Computed values

HSE12 run on Fe3Se4 (space group Fd-3m) (remark: not the ground state) finished: computed band gap = 0.0 eV [lab value: Fe3Se4 (C2/m): band gap 0 eV (metallic, no gap)]
PBEsol run on Ba2SrCaO8 (space group Immm) finished: computed band gap = 2.5 eV
rSCAN run on N2 Nb2 Ti1 Zr1 (space group Pm), at the lattice parameters of ZrTiMo2N2 finished: computed band gap = 0.0 eV
QSGW run on F1 H4 P1 (space group P-43m) finished: computed band gap = 9.3 eV
MS0 run on GaAlPSb (space group Pmm2), +3% biaxial strain in the (010) plane, other dimensions held finished: computed band gap = 0.2 eV
PBEsol run on Cs1 F6 P1 Rb2 (space group R3) finished: computed band gap = 4.5 eV
LDA (VWN) run on Al1 As1 Ga2 P2 (space group P-3m1), under 6 GPa finished: computed band gap = 0.0 eV
DD-r2SCANH run on barium hexafluorostannate (BaSnF6) (space group R-3m) finished: computed band gap = 11.0 eV